[PBE+D3(BJ)] WTaS₄ in P6̄m2, biaxial ε∥ = +1%, (0001) plane: volume = 18.4 Å³/atom
[PET-OMat-S (machine-learned potential)] Ti₂SrSi₂ in P4mm: volume = 27.4 Å³/atom
[optB88-vdW] InGaN₂ in P3m1: volume = 14.1 Å³/atom
[PET-OMat-S (machine-learned potential)] Al2V3Mo3 in Pmm2: volume = 14.7 Å³/atom
[PBE] Nb₂Ta₂Ti₃N₇ in R3m, at a pressure of 12 GPa: volume = 9.9 Å³/atom
[PBE+U] Co₂Te₃O₉ in P6₃/m: volume = 15.7 Å³/atom
[PBEsol] MgZnGeO4 in Imma, +2% uniaxial strain along [100]: volume = 10.7 Å³/atom
[PET-OMat-S (machine-learned potential)] C14 Fe₂Sc in P6₃/mmc, biaxial ε∥ = +1%, (0001) plane: volume = 14.3 Å³/atom; vs measured: unstrained Fe2Sc (Fd-3m): volume 14.53 Å³/atom (diffraction)
[RPBE] AlBNAs in R3m, -2.25% biaxial strain in the (0001) plane: volume = 12.4 Å³/atom
[MACE-MPA-0 (machine-learned potential)] stannite HgCu₂SiTe₄, biaxial ε∥ = -2.4%, (001) plane: volume = 28.6 Å³/atom
[PBEsol] Ge₇C in P3m1, biaxial ε∥ = +1.6%, (0001) plane: volume = 20.7 Å³/atom
[PBEsol] AlGaIn₂Sb₄ in Pm, biaxial ε∥ = -1.6%, (100) plane: volume = 31.1 Å³/atom
[MACE-MPA-0 (machine-learned potential)] Li3PS4 in I-42m: volume = 19.7 Å³/atom
[LDA] WMo₃S₈ in Imm2: volume = 16.9 Å³/atom
[GFN1-xTB (tight binding)] fcc Pd, biaxial ε∥ = -3%, (110) plane: volume = 15.6 Å³/atom; vs measured: unstrained Pd (Fm-3m): volume 14.71 Å³/atom (diffraction)
[r2SCAN] Nb5MoC3B3 in P3m1: volume = 11.6 Å³/atom
[SevenNet-0 (machine-learned potential)] Zn₄MgO₅ in I4̄m2, biaxial ε∥ = -3%, (100) plane: volume = 12.0 Å³/atom
[CHGNet 0.3.0 (machine-learned potential)] NaAsF₆ in R3̄: volume = 14.7 Å³/atom
[r2SCAN] T2-Mo₅B₂Si, biaxial ε∥ = +2.4%, (001) plane: volume = 12.9 Å³/atom; vs measured: unstrained Mo5B2Si (I4/mcm): volume 12.47 Å³/atom (diffraction)
[PBE] SnGe2N4 in Pm: volume = 14.0 Å³/atom
[PBE+U] FeCa₂Rb₂O₄ in C2/m: volume = 18.6 Å³/atom
[PET-OMat-S (machine-learned potential)] Ga₄PAs₃ in Pc, biaxial ε∥ = +2%, (010) plane: volume = 23.8 Å³/atom
[PET-MAD-S 1.6 (machine-learned potential)] NbAgP₂ in R3̄m (remark: doubtful: it relaxed to a cell whose proportions differ from the given one's by over 8%): volume = 17.7 Å³/atom
[SevenNet-0 (machine-learned potential)] Al₂In₃As₅ in Cm: volume = 27.0 Å³/atom